First-principles data

Formula & Space group & Case & Method & Result & measured \\
\hline
Al$_3$V$_3$N$_8$ & Pm & +1% biaxial strain in the (100) plane & DFT-PBEsol & lattice constant a 7.455 Å; unit-cell parameter b 3.207 Å; unit-cell parameter c 7.869 Å; volumetric mass density 3.456 g/cm3; average distance from each atom to its closest neighbor 1.806 Å; smallest first-neighbour distance of vanadium 1.712 Å & - \\
fcc actinium & - & - & DFT-r2SCAN & lattice constant a 5.694 Å; volumetric mass density 8.167 g/cm3; average distance from each atom to its closest neighbor 4.026 Å & Ac (fcc, Fm-3m): density = 10.07 g/cm³ (298 K, X-ray) \\
Ga$_5$Al$_3$P$_4$As$_4$ & R3m & -1% biaxial strain in the (10-10) plane & DFT-PBEsol & lattice constant a 3.941 Å; unit-cell parameter c 76.26 Å; volumetric mass density 4.179 g/cm3; average distance from each atom to its closest neighbor 2.380 Å; smallest first-neighbour distance of arsenic 2.411 Å; distance from arsenic to the furthest atom in its first coordination sphere 2.438 Å & - \\
TaMoCo$_6$ & P4/mmm & at 7.5 GPa & DFT-PBEsol & lattice constant a 5.011 Å; unit-cell parameter c 3.539 Å; volumetric mass density 11.78 g/cm3; average distance from each atom to its closest neighbor 2.477 Å; smallest first-neighbour distance of molybdenum 2.479 Å; distance from molybdenum to the furthest atom in its first coordination sphere 2.505 Å & - \\
HfZr3C2N2 & Cm & -1.5% biaxial strain in the (001) plane & DFT (LDA) & lattice constant a 10.56 Å; unit-cell parameter b 3.184 Å; unit-cell parameter c 5.642 Å; volumetric mass density 8.966 g/cm3; average distance from each atom to its closest neighbor 2.248 Å; smallest first-neighbour distance of carbon 2.234 Å & - \\
h-ScN & P63/mmc & started as P63/mmc & DFT-PBE & lattice constant a 3.731 Å; unit-cell parameter c 4.506 Å; volumetric mass density 3.604 g/cm3; average distance from each atom to its closest neighbor 2.154 Å; d$_{min}$(Sc–any atom) 2.154 Å & ScN (Fm-3m): density = 4.2 g/cm³ \\
BaFe$_2$P$_2$O$_8$ & P-1 & +2.4% uniaxial strain along [010] & DFT-r2SCAN & lattice constant a 4.794 Å; unit-cell parameter b 4.913 Å; unit-cell parameter c 8.353 Å; volumetric mass density 4.575 g/cm3; average distance from each atom to its closest neighbor 1.717 Å; smallest first-neighbour distance of barium 2.826 Å & - \\
Pt$_4$S$_3$Se$_3$Te$_2$ & Pm & - & PBE+D3(BJ) & lattice constant a 4.944 Å; unit-cell parameter b 3.764 Å; unit-cell parameter c 13.01 Å; volumetric mass density 9.384 g/cm3; average distance from each atom to its closest neighbor 2.482 Å; angle between the a and c axes of the conventional cell 90.44 degrees & - \\
Ga3Nb3N8 & Pm & +1% biaxial strain in the (100) plane & DFT-PBE & lattice constant a 8.121 Å; unit-cell parameter b 3.381 Å; unit-cell parameter c 8.326 Å; volumetric mass density 4.913 g/cm3; average distance from each atom to its closest neighbor 1.939 Å; smallest first-neighbour distance of gallium 1.913 Å & - \\
CdSbS$_2$Br & C2/m & +3% uniaxial strain along [100] & DFT-r2SCAN & lattice constant a 13.46 Å; unit-cell parameter b 3.918 Å; unit-cell parameter c 9.740 Å; volumetric mass density 4.893 g/cm3; average distance from each atom to its closest neighbor 2.594 Å; smallest first-neighbour distance of sulfur 2.472 Å & CdSbS2Br (C2/m): a = 12.938 Å (293.15 K, X-ray diffraction, on the paper's own axes) \\
Ga$_2$PAs & Cm & -0.8% uniaxial strain along [001] & DFT-PBEsol & lattice constant a 14.59 Å; unit-cell parameter b 3.917 Å; unit-cell parameter c 9.265 Å; volumetric mass density 4.796 g/cm3; average distance from each atom to its closest neighbor 2.374 Å; smallest first-neighbour distance of gallium 2.343 Å & - \\
Mn$_3$Co$_6$Ga$_2$Ge & P-3m1 & -3% uniaxial strain along [11-20] & DFT-PBE & lattice constant a 4.058 Å; unit-cell parameter c 9.958 Å; volumetric mass density 8.743 g/cm3; average distance from each atom to its closest neighbor 2.438 Å; smallest first-neighbour distance of germanium 2.435 Å; distance from germanium to the furthest atom in its first coordination sphere 2.487 Å & - \\